Calculations on MgAl2O4 spinel [No. 227] with GAM yield an atomic volume of 9.7 Å³/atom. In the lab, it shows a volume of 9.42 Å³/atom (diffraction).
With Stillinger-Weber (force field), we obtain for Hg4STeSe2 [No. 8] an atomic volume of 28.6 Å³/atom.